Computed values

r2SCAN, with independent particles gives Ga5 Mg5 Pd2 (C2/m, no. 12) an optical constant k of the film at 193 nm of 1.77, an optical constant n of the film at a wavelength of 193 nm of 0.67 and a layer thickness d (OD = 3, λ = 193 nm) of 66 nm. r2SCAN predicts that MgCr2O4 (Fd-3m) has a calculated bandgap of 2.81 eV. Experiment gives MgCr2O4 (Fd-3m) an optical gap of 1.95 eV (nanostructure, diffuse reflectance). PBEsol predicts that the (01$\bar{1}$5) Pd3 Rh2 surface (R$\bar{3}$m, no. 166) has an E$_{surf}$ of 1.95 J/m². PBEsol, from the optical spectrum predicts that N1 Ti3 Tl1 (Pm$\bar{3}$m, no. 221) (wavelength: 633, thickness: 10) has a Drude plasma energy ħω_p of 1.28 eV.